DFT results

rigid-ion Morse (force field) gives silica (R32) a Voigt–Reuss–Hill shear modulus of 23.46 GPa, an isotropic Young's modulus in the Voigt–Reuss–Hill (VRH) scheme of 62.80 GPa, a single-crystal elastic constant C11 of 66.72 GPa, a single-crystal elastic constant C12 of 35.17 GPa, a single-crystal elastic constant C13 of 70.90 GPa and a single-crystal elastic constant C33 of 243.6 GPa. When SiO2 (amorphous) is measured, the shear modulus is 31.5 GPa (fused silica fibre). When SiO2 (amorphous, silica glass) is measured, the Young's modulus is 69 GPa (fibre). MACE-MPA-0 (machine-learned potential) predicts that ordered Nb0.5Ta0.5N (P-6m2) has a Voigt–Reuss–Hill shear modulus of 174.5 GPa, an isotropic Young's modulus in the Voigt–Reuss–Hill (VRH) scheme of 457.5 GPa, a single-crystal elastic constant C11 of 672.0 GPa, a single-crystal elastic constant C12 of 279.0 GPa, a single-crystal elastic constant C13 of 233.7 GPa and a single-crystal elastic constant C33 of 801.4 GPa. PET-OMAD-S (machine-learned potential) gives ordered Sn0.75Si0.25S2 (R-3m) a Voigt–Reuss–Hill shear modulus of 29.08 GPa, an isotropic Young's modulus in the Voigt–Reuss–Hill (VRH) scheme of 71.92 GPa, a single-crystal elastic constant C11 of 79.66 GPa, a single-crystal elastic constant C12 of 23.29 GPa, a single-crystal elastic constant C13 of 24.86 GPa and a single-crystal elastic constant C33 of 108.3 GPa. PET-OMat-S (machine-learned potential) gives rock-salt magnesium oxide a Voigt–Reuss–Hill shear modulus of 116.5 GPa, an isotropic Young's modulus in the Voigt–Reuss–Hill (VRH) scheme of 278.6 GPa, a Poisson's ratio (Voigt–Reuss–Hill average) of 0.196, a v_L (polycrystal) of 9.419 km s⁻¹, a S-wave velocity of the polycrystalline material of 5.793 km s⁻¹ and a θ_D from the mean sound velocity of 894.3 K. Measurements on it find a shear modulus of 131 GPa (periclase, 298 K, VRH aggregate from single-crystal moduli), a Young's modulus of 310 GPa (at room temperature, on a single crystal), a Poisson's ratio of 0.18 (cubic), a longitudinal speed of sound of 9.7 km/s (periclase, 298 K, VRH aggregate from single-crystal moduli), a transverse speed of sound of 6.039 km/s (rock salt, 293 K, Hill average of single-crystal constants, resonance) and a Debye temperature of 945 K (300 K, from elastic constants).